{"formula": "SnPbZnMgS₄", "sg": "P2/m", "case": "+2.4% uniaxial strain along [010]", "xc": "BLYP+D3", "remark": "doubtful: the gap is so narrow that the bands may be crossed or inverted", "calculated energy gap [eV]": 0.03}
{"formula": "ZnMg₃Se₄", "sg": "P4̄3m", "case": "at 10 GPa", "xc": "LDA", "ε_∞ (isotropic average)": 5.385, "isotropically averaged refractive index n(λ → ∞)": 2.321, "birefringence (n_e − n_o)": 0.000}
{"formula": "zinc-blende AlAs", "case": "+1.5% biaxial strain in the (001) plane, other dimensions held", "xc": "r2SCAN", "E_strained − E_unstrained [meV/atom]": 5.373, "average in-plane stress (tensile positive) [GPa]": 2.444}
{"formula": "Al₄W₂Sc", "sg": "I4/mmm", "xc": "SevenNet-0 (machine-learned potential)", "remark": "without LO-TO splitting", "highest-frequency Γ mode without LO–TO splitting [cm-1]": 344}
{"formula": "TaWRu4Rh2", "sg": "P4/mmm", "xc": "BEEF-vdW", "calculated energy gap [eV]": 0.00}
{"formula": "tetragonal CdAg₂I₄", "sg": "I4̄2m", "xc": "PET-OMat-S (machine-learned potential)", "wavenumber of the lowest-lying optical phonon at the Brillouin zone centre (negative if imaginary) [cm-1]": 28.52}
{"formula": "ZnCd₂SeTe₂", "sg": "I4̄m2", "case": "+1.2% shear strain between [001] and [100]", "xc": "PET-OMat-S+D3(BJ) (machine-learned potential)", "E_strained − E_unstrained [meV/atom]": 0.266, "shearing stress [GPa]": 0.247}
{"formula": "rhombohedral BN", "case": "at 1.5 GPa", "xc": "GFN1-xTB (tight binding)", "wavenumber of the lowest-lying optical phonon at the Brillouin zone centre (negative if imaginary) [cm-1]": 626.4}
{"formula": "B2PSb", "sg": "P-4m2", "xc": "r2SCAN", "crystal density [g/cc]": 4.940, "average nearest-neighbor distance ⟨d_NN⟩ [angstrom]": 2.074, "unit-cell edge length a [angstrom]": 3.445, "cell length c [angstrom]": 4.940, "average nearest-neighbor distance at the 4-coordinate Sb site [angstrom]": 2.223}
{"formula": "MgSiO₃ ilmenite", "case": "-1.5% uniaxial strain along [1-100]", "xc": "HSE06", "calculated energy gap [eV]": 8.25, "experimental value": "unstrained MgSiO3 (enstatite, Pbca): band gap = 8.8 eV (300 K, normal-incidence specular reflectance)"}
{"formula": "GaAlSrB₂O₇", "sg": "R3", "xc": "WC", "remark": "doubtful: it includes the strain energy of another functional's geometry", "ΔE_mix vs. R32 SrGa₂B₂O₇ and R32 SrAl₂B₂O₇ [meV/atom]": -1.922}
{"formula": "Cs₂H₂FCl₃", "sg": "Fmm2", "case": "+1.2% uniaxial strain along [100]", "xc": "LDA", "average volume per atom [Å³ per atom]": 25.1}
{"formula": "1T-PtTe₂", "case": "+1% uniaxial strain along [11-20], other dimensions held", "xc": "HSE06", "wavenumber of the lowest-lying optical phonon at the Brillouin zone centre (negative if imaginary) [cm-1]": 113.6}
{"formula": "MoV₅", "sg": "P3̄m1", "case": "+2.4% biaxial strain in the (0001) plane", "xc": "HISS", "remark": "doubtful: it relaxed to a cell whose proportions differ from the given one's by over 8%", "calculated energy gap [eV]": 0.00}
{"formula": "Mn4Pd4BiSb3", "sg": "P-43m", "xc": "r2SCAN", "K_0 [GPa]": 100}
{"formula": "GaAlAg₂S₄", "sg": "I4̄", "xc": "PBEsol", "m_e* [m₀]": 0.18}
{"formula": "ZrS", "sg": "Cmcm", "xc": "PBEsol", "calculated energy gap [eV]": 0.00, "experimental value": "ZrS (NaCl type, Fm-3m): band gap = 0 eV (a metal, no gap)"}
{"formula": "HgCd₄Te₅", "sg": "R3m", "xc": "r²SCAN+D3(BJ)-ATM", "remark": "doubtful: it includes the strain energy of another functional's geometry", "enthalpy of formation [eV atom⁻¹]": -0.46}
{"formula": "NaRbS", "sg": "P4/nmm", "case": "-0.5% uniaxial strain along [001]", "xc": "PBEsol", "unit-cell edge length a [angstrom]": 4.659, "cell length c [angstrom]": 7.503, "crystal density [g/cc]": 2.866, "average nearest-neighbor distance ⟨d_NN⟩ [angstrom]": 2.972, "minimum first-shell coordination distance d_min of Rb [angstrom]": 3.303, "maximum first-shell bond length around rubidium [angstrom]": 3.518, "experimental value": "unstrained NaRbS (anti-PbFCl, P4/nmm): a = 4.711, c = 7.56 Å"}
{"formula": "GaSc₂C", "sg": "R3m", "xc": "HSE06", "average volume per atom [Å³ per atom]": 17.2}
{"formula": "Zn₃Ca₂Sr", "sg": "P4/mmm", "xc": "WC", "near-Fermi-level density of states (DOS, window half-width ≈ 0.2 eV) [states/eV per atom]": 0.690}
{"formula": "Ga₂Fe₂YC", "sg": "P4/mmm", "case": "-3% biaxial strain in the (001) plane", "xc": "optB88-vdW", "near-Fermi-level density of states (DOS, window half-width ≈ 0.2 eV) [states/eV per atom]": 0.575, "E_strained − E_unstrained [meV/atom]": 31.86, "average in-plane stress (tensile positive) [GPa]": -12.93}
{"formula": "MgO", "sg": "P3m1", "xc": "AM05", "average volume per atom [Å³ per atom]": 12.3, "experimental value": "MgO (Fm-3m): volume = 9.44 Å³/atom (diffraction)"}
{"formula": "Rb₃CsSe₂", "sg": "P4̄m2", "case": "on the lattice of CsRb3S2", "xc": "PBEsol", "remark": "without LO-TO splitting", "highest-frequency Γ mode without LO–TO splitting [cm-1]": 125}